Computed values

With r2SCAN+D3(BJ), we obtain for MoSi2-type Ti2Pd (I4/mmm) (-4.5% biaxial strain in the (100) plane) a volume of 15.0 Å^3/atom. Measurements on unstrained Ti2Pd (I4/mmm) find a volume of 16.00 Å³/atom (diffraction). Calculations on Cu3Au-type Ni3In with BEEF-vdW yield a volume of 13.3 Å^3/atom. Calculations on hexagonal AuCu5 (P-62m, No. 189) with AM05 yield a volume of 12.4 Å^3/atom. With rVV10, we obtain for Hf2PtSSe5 (P3m1) a volume of 24.3 Å^3/atom. With vdW-DF3-opt1, we obtain for tetragonal CuGa3Sb2Se2 (P-4m2, No. 115) a volume of 25.2 Å^3/atom. With r2SCAN, we obtain for TiV2Ru (Immm) a volume of 13.9 Å^3/atom. With HSE12s, we obtain for cubic V6PtAl (Pm-3, No. 200) a volume of 13.3 Å^3/atom. With LDA, we obtain for orthorhombic zirconium germanate (ZrGeO4) (Cmmm, No. 65) (biaxial ε∥ = -1.5%, (010) plane) a volume of 10.7 Å^3/atom. In experiments on unstrained ZrGeO4 (I41/a), the volume is 10.41 Å³/atom (diffraction). Calculations on monoclinic Li2CdThTe4 (P2/m, No. 10) with r2SCAN yield a volume of 29.4 Å^3/atom. With rev-vdW-DF2, we obtain for trigonal Zn6S5Se (P31m, No. 157) a volume of 20.6 Å^3/atom. Calculations on CdHgZn3S5 (R3m) with r2SCAN yield a volume of 21.9 Å^3/atom. Calculations on LaInO3 (P63/mmc) (-2% uniaxial strain along [11-20]) with r2SCAN+SOC yield a volume of 15.6 Å^3/atom. When unstrained LaInO3 (Pnma) is measured, the volume is 13.97 Å³/atom (295 K, diffraction).